Simulation summary

Compound	Space group	Case	lab value	Method	Remark	Result
Ga2SSeTe	Pm, monoclinic	-	-	MVS	-	effective mass of electrons 0.36 m_0
Ir9TaV2	P4/mmm, tetragonal	-	-	TASK	-	DOS within ~0.4 eV of E_F 0.469 states/eV per atom
TiHf2VO8	C222	-2% biaxial strain in the (100) plane	-	CHGNet 0.3.0 (machine-learned potential)	-	E_strain 4.736 meV per atom; mean in-plane stress (negative in compression) -2.935 GPa
L10 CuAu	-	-	formation enthalpy = -18 kJ/mol (at 320 K, by liquid tin solution calorimetry)	SevenNet-l3i5 (machine-learned potential)	-	E_form -0.05 eV per atom
Ti4Ru6Bi2SbAs	Cm	-	-	PET-MAD-S 1.6 (machine-learned potential)	-	mean atomic volume 16.9 Å3/atom
antiperovskite Ba3SnO	Pm-3m	-	-	DFT-HSE06	-	computed E_gap 0.00 eV
AlNa2H5	P4/mmm, tetragonal	+1.2% biaxial strain in the (110) plane	-	DFT-r2SCAN	-	mean atomic volume 12.1 Å3/atom
Ni5Fe3	Cmmm, orthorhombic	-	-	SevenNet-l3i5 (machine-learned potential)	-	VRH shear modulus G 72.59 GPa; VRH Young's modulus 195.2 GPa; VRH Poisson's ratio 0.344; longitudinal sound velocity v_l (polycrystalline) 5.968 km/s; transverse sound velocity v_t of the polycrystalline aggregate 2.908 km/s; θ_D from elastic constants 435.4 K
InSbSe2	R-3m, rhombohedral	-	-	PET-OMat-S (machine-learned potential)	without LO-TO splitting	highest optical phonon frequency at Γ 144 1/cm
SnTiBa2O6	P4/mmm, tetragonal	-	-	DFT-PBEsol	without LO-TO splitting	highest optical phonon frequency at Γ 687 1/cm
Sn2Pb4Se5Te	P3m1, trigonal	-	-	AM05	doubtful: it includes the strain energy of another functional's geometry	E_form -0.48 eV per atom
Nb6Mg3O11	P-3m1, trigonal	+1.5% biaxial strain in the (10-10) plane	-	evGW@r²SCAN	-	computed E_gap 1.30 eV
Ag2SrTe2	P-3m1, trigonal	-	-	rev-vdW-DF2	-	mean atomic volume 29.6 Å3/atom
TaCoTe5	Cmcm	-	-	r²SCAN+rVV10	doubtful	DOS within ~0.4 eV of E_F 0.480 states/eV per atom
calcium pyroniobate (Ca2Nb2O7)	C2/m, monoclinic	+2% biaxial strain in the (001) plane, other dimensions held	unstrained Ca2Nb2O7 (phase not stated): band gap = 4.3 eV (powder)	DFT-PBEsol	-	computed E_gap 4.00 eV
Mn2W	Fd-3m, cubic	-	-	DFT-r2SCAN	-	unit-cell parameter a 6.633 Å; density ρ 13.37 g/cm³; mean nearest-neighbour (NN) spacing 2.480 Å
AlIr2Mn	P4/mmm, tetragonal	-	-	EV93	-	DOS within ~0.2 eV of E_F 0.442 states/eV per atom; Fermi velocity averaged over the Fermi surface 2.899 10⁵ m/s; spin polarisation in the vicinity of the Fermi level 98.76 %; highest spin magnetic moment among all atomic sites 3.429 μ_B
HfRhIn5	P4/mmm	at 0.5 GPa	-	DFT-r2SCAN	-	DOS within ~0.2 eV of E_F 0.375 states/eV per atom
In3Te	Imm2, orthorhombic	-	-	DFT (LDA)	-	DOS within ~0.2 eV of E_F 0.333 states/eV per atom; Fermi velocity averaged over the Fermi surface 8.964 10⁵ m/s
brookite titanium(IV) oxide	Pbca, orthorhombic	-0.75% biaxial strain in the (001) plane	unstrained TiO2 (Pbca): volume = 10.72 Å³/atom (diffraction)	Buckingham (force field)	-	mean atomic volume 10.5 Å3/atom
C12H6Se6	C2/c	-	volume = 16.01 Å³/atom (295 K, diffraction)	rVV10	doubtful: two programs disagree under rVV10	mean atomic volume 15.3 Å3/atom
germanous oxide (GeO)	Pmma, orthorhombic	-	-	r²SCAN+rVV10	-	mean atomic volume 17.2 Å3/atom
La2Zn5Sn3	P-4m2	on the lattice of La2Zn5Ga3	-	DFT (LDA)	-	DOS within ~0.2 eV of E_F 0.329 states/eV per atom
GaIn3N3Sb	P3m1, trigonal	+1% uniaxial strain along [0001]	-	DFT-HSE06	-	DOS within ~0.2 eV of E_F 0.139 states/eV per atom
Ga3LiCa	I-4m2, tetragonal	-1.5% uniaxial strain along [100]	-	DFT-HSE06	-	computed E_gap 0.00 eV
InGa2Al3N6	P3m1	-1.5% biaxial strain in the (0001) plane	-	DFT-PBEsol	-	unit-cell parameter a 3.150 Å; lattice parameter c 15.78 Å; density ρ 5.133 g/cm³; mean nearest-neighbour (NN) spacing 1.915 Å; minimum distance from In to its nearest neighbors 2.058 Å; longest In bond length in the first coordination shell 2.165 Å
La2HfO2	I4/mmm	-	-	HISS+SOC	-	computed E_gap 0.00 eV
Al3Fe4Mn	P4/mmm, tetragonal	+2% uniaxial strain along [001]	-	DFT-PBEsol	doubtful: the run may have ended in a false, metastable or unconverged electronic or spin state	magnetization M 0.24 Bohr magnetons per atom
Al5Ru6Si	Cmmm, orthorhombic	-	-	DFT-r2SCAN	-	DOS within ~0.4 eV of E_F 0.637 states/eV per atom; VRH shear modulus G 122.9 GPa; VRH Young's modulus 313.2 GPa; VRH Poisson's ratio 0.275; longitudinal sound velocity v_l (polycrystalline) 6.965 km/s; transverse sound velocity v_t of the polycrystalline aggregate 3.882 km/s
Al2NiCo	P4/mmm, tetragonal	-	-	MS0	-	E_form -0.68 eV per atom
Mn2CaSb2	P-3m1, trigonal	-	a = 4.536, c = 7.493 Å (single crystal, single-crystal XRD)	DFT-PBEsol	not the ground state; doubtful	unit-cell parameter a 4.187 Å; lattice parameter c 7.574 Å
AlIn3N3Sb	Pm, monoclinic	-	-	PET-MAD-S 1.6 (machine-learned potential)	-	E_form -0.18 eV per atom